When MgPb₅Se₆ (space group R32, rhombohedral) is calculated with DFT-r2SCAN, the a-axis length is 8.794 Å, the c is 18.31 Å, the ρ is 6.231 g/cc and the mean nearest-neighbor separation is 2.864 Å.
When CoAgInBi (space group Pmn2₁, orthorhombic) (-2.25% uniaxial strain parallel to [100]) is calculated with DFT-r2SCAN, the atomic volume is 20.4 Å3/atom.
We ran DFT-r2SCAN on Y₂W (space group I4/mmm, tetragonal) (at 8 GPa) and found that its lowest Γ-point phonon frequency excluding acoustic modes (imaginary reported as negative) is 116.2 1/cm.
We ran DFT-r2SCAN on CaCo₂Sn₇ (space group I4/mmm, tetragonal) and found that its mean density of states in a window of roughly ±0.2 eV centred on EF is 0.389 states/eV per atom.
We ran rVV10 on C₁₂H₈Br₂AuN₄ (space group P-1, triclinic) (remark: doubtful: a missing or small moment may come from starting with too little spin, or none) and found that its formation energy is -0.02 eV per atom.
We ran DFT-r2SCAN on SrPdCu4 (space group P-6m2) (+1.5% biaxial strain in the (0001) plane, other dimensions held) and found that its mean nearest-neighbor separation is 2.635 Å, its shortest center-to-vertex distance in the Pd coordination polyhedron is 2.594 Å and its largest Pd–ligand distance in the first coordination shell is 2.594 Å.
When TiVSn₂S₈ (space group P-3m1, trigonal) ((0001) plane strained biaxially by -2.4%) is calculated with rVV10, the a-axis length is 3.493 Å, the c is 23.49 Å, the ρ is 3.966 g/cc, the mean nearest-neighbor separation is 2.500 Å, the shortest center-to-vertex distance in the V coordination polyhedron is 2.431 Å and the largest V–ligand distance in the first coordination shell is 2.431 Å.
We ran rigid-ion Morse (force field) on Ca2Al2O5 (space group Ima2) (at 2 GPa) and found that its atomic volume is 11.1 Å3/atom.
We ran DFT-PBEsol on Sn4C2TeSe (space group P-6m2) and found that its atomic volume is 19.8 Å3/atom.
We ran DFT-HSE06 on CuAg3Hg2Si2S8 (space group P1) (at 1.5 GPa) and found that its a-axis length is 6.500 Å, its lattice parameter b is 6.842 Å, its c is 7.648 Å, its ρ is 5.376 g/cc, its mean nearest-neighbor separation is 2.258 Å and its shortest center-to-vertex distance in the Si coordination polyhedron is 2.106 Å.
We ran SevenNet-l3i5 (machine-learned potential) on Mn₅FePt₂Ni₈ (space group P-1, triclinic) ((001) plane strained biaxially by -1%) and found that its atomic volume is 12.0 Å3/atom.
We ran r2SCAN+SOC on RaSrSTe (space group Cm, monoclinic) and found that its theoretical E_gap is 1.86 eV.
We ran DFT-HSE06 on BaCaNH (space group P6₃mc, hexagonal) (+2.4% uniaxial strain parallel to [0001]) and found that its a-axis length is 4.278 Å, its c is 9.914 Å, its ρ is 4.067 g/cc, its mean nearest-neighbor separation is 2.435 Å, its shortest center-to-vertex distance in the Ba coordination polyhedron is 2.479 Å and its mean transverse strain ε_trans is -0.386 %.
We ran DFT-r2SCAN on Li₂MnCl₄ (space group I-4, tetragonal) (parallel magnetic moments) and found that its atomic volume is 23.6 Å3/atom.
We ran MACE-MPA-0 (machine-learned potential) on Pd₃CuSn₂Sb₆ (space group R-3, rhombohedral) and found that its bulk elastic modulus is 71 GPa.
We ran DFT-HSE06 on Pd₃Fe₇ (space group C2/m, monoclinic) and found that its theoretical E_gap is 0.00 eV.
We ran DFT-HSE06 on Mn4Si7 (space group P-4c2) (+1.6% uniaxial strain along [001]) and found that its effective mass of electrons is 1.36 m0.
When TiTa₂Nb₄ (space group C2/m, monoclinic) is calculated with AM05, the theoretical E_gap is 0.00 eV.
We ran EAM (force field) on Cu₄FeAl₅ (space group P4/mmm, tetragonal) (remark: without LO-TO splitting) and found that its highest phonon wavenumber at q = 0 (without LO–TO splitting) is 266 1/cm.
Experimentally, La2CuO4 (Cmce) has a volume of 13.63 Å³/atom (diffraction). When T′-La2CuO4 (space group I4/mmm) is calculated with DFT-PBEsol, the atomic volume is 14.0 Å3/atom.
When IrCo₃ (space group Pm-3m, cubic) is calculated with WC, the average vF is 2.594 10⁵ m/s and the maximum local spin moment is 1.645 μB.
We ran PET-MAD-S 1.6 (machine-learned potential) on In4Ga2Sb3As3 (space group P-4m2) and found that its formation energy is -0.28 eV per atom.
We ran HSEsol on TiZr3S4Se4 (space group P3m1) (-1% uniaxial strain along [1-100]) and found that its theoretical minimum direct band gap is 0.860 eV.
When C11b Cr₂Al (at 2 GPa) is calculated with HSEsol, the theoretical E_gap is 0.00 eV.
We ran DFT-HSE06 on Cu₂ZnGeSTe₃ (space group Cm, monoclinic) ((001) plane strained biaxially by -1.2%) (remark: doubtful) and found that its theoretical E_gap is 0.49 eV.
In the lab, MnO2 (pyrolusite, P42/mnm) shows a density of 5 g/cm³ (specific gravity). When MnO2 (space group Pnnm) is calculated with DFT-PBEsol, the a-axis length is 4.325 Å, the lattice parameter b is 4.421 Å, the c is 2.832 Å, the ρ is 5.332 g/cc and the mean nearest-neighbor separation is 1.867 Å.
We ran PBEsol+DMFT on LaY₂Co₄Pb₂ (space group C2/m, monoclinic) (cell parameters taken from LaY₂Co₄Ga₂) and found that its largest lasting magnetic moment of any d shell in the paramagnetic regime is 0.358 μB, its maximum equal-time d-shell moment is 1.459 μB and its quasiparticle mass renormalization is 1.489.
We ran PBEsol+DMFT on SrBiFeNbO₆ (space group R3, rhombohedral) ((0001) plane strained biaxially by -2.25%) and found that its largest lasting magnetic moment of any d shell in the paramagnetic regime is 3.808 μB and its maximum equal-time d-shell moment is 3.837 μB.
When RbUF₆ (space group R-3, rhombohedral) is calculated with LDA+U (remark: doubtful; without LO-TO splitting), the highest phonon wavenumber at q = 0 (without LO–TO splitting) is 603 1/cm.
We ran BEEF-vdW on CoGe₄ (space group P3₁21, trigonal) (cell parameters taken from RuGe₄) and found that its mean density of states in a window of roughly ±0.4 eV centred on EF is 0.344 states/eV per atom.
When Sr₂ZnH₆ (space group I4/mmm, tetragonal) is calculated with DFT-r2SCAN, the direction-averaged hole mass mh (harmonic mean) is 0.312 m0.
We ran DFT-PBEsol on Sc₈VCu₂ (space group C2/m, monoclinic) and found that its formation energy is -0.04 eV per atom.